DFT results

r2SCAN gives InBNSb (P3m1) (+1.2% biaxial strain in the (0001) plane) a wavenumber of the lowest-lying optical phonon at the Brillouin zone centre (negative if imaginary) of 65.82 cm⁻¹.
PBE+U gives ordered Sr₀.₅Ca₀.₅V₂O₄ (Imm2) a length of lattice vector a of 8.172 Å, a unit-cell parameter b of 9.757 Å and a lattice constant c of 5.202 Å.
PET-MAD-S 1.6 (machine-learned potential) predicts that Pb2SSe (Imma) has a K_0 of 52 GPa.
PBEsol gives SrHfO₃ (Imma) (+3% biaxial strain in the (001) plane) a CBM effective mass of 0.57 m_e.
PET-OMat-S (machine-learned potential) predicts that TaMoN₂ (P6̄m2) has a wavenumber of the lowest-lying optical phonon at the Brillouin zone centre (negative if imaginary) of 148.3 cm⁻¹.
r2SCAN predicts that ordered Ta₀.₇₅Nb₀.₂₅C (C2/m) (+3% biaxial strain in the (001) plane, other dimensions held) has a theoretical VBM–CBM gap of 0.00 eV.
PBEsol gives TaWO₅ (Amm2) (+1.5% biaxial strain in the (100) plane) a volume of 13.9 Å3/atom.
PBE predicts that PbGe₉ (Imm2) (-3% uniaxial strain along [100]) has a density of states within about 0.2 eV of the Fermi energy of 0.082 states/eV per atom, a strain energy E_s of 6.451 meV per atom and a uniaxial tensile stress (negative in compression) of -2.768 GPa.
PBEsol predicts that alpha-Zr₂N₂S (+1.2% biaxial strain in the (11-20) plane) has a length of lattice vector a of 3.618 Å, a lattice constant c of 6.447 Å, a density ρ of 5.573 g cm⁻³, a mean nearest-neighbor separation of 2.259 Å, a shortest N–neighbor distance in the first coordination shell of 2.121 Å and a longest center-to-vertex distance in the N coordination polyhedron of 2.182 Å. Measurements on unstrained Zr2N2S (P-3m1) find a = 3.605, c = 6.412 Å (diffraction).
PBE predicts that LuNi₂ Laves phase has a length of lattice vector a of 7.083 Å, a density ρ of 10.93 g cm⁻³, a mean nearest-neighbor separation of 2.648 Å, a shortest Lu–neighbor distance in the first coordination shell of 2.937 Å and a longest center-to-vertex distance in the Lu coordination polyhedron of 3.067 Å. In experiments on it, a = 7.083 Å (C15 Cu2Mg type).
PBE gives PbIn₂O₄ (Cc) a volume of 19.5 Å3/atom.
WC gives InNaO (P4/mmm) a density of states within about 0.2 eV of the Fermi energy of 0.221 states/eV per atom.